1. LaPd2Ga3 (P6/mmm, #191), +2.4% biaxial strain in the (10-10) plane: PBEsol average volume per atom 18.4 Å³/atom [experiment: unstrained LaPd2Ga3 (P6/mmm): volume 18.29 Å³/atom (diffraction)]
2. WC-type molybdenum mononitride (P-6m2, #187): r2SCAN+D3(BJ) near-Fermi-level density of states (DOS, window half-width ≈ 0.2 eV) 0.526 states/eV per atom, Fermi velocity averaged over the Fermi surface 6.506 10⁵ m/s, energy relative to the P63mc phase 107.4 meV/atom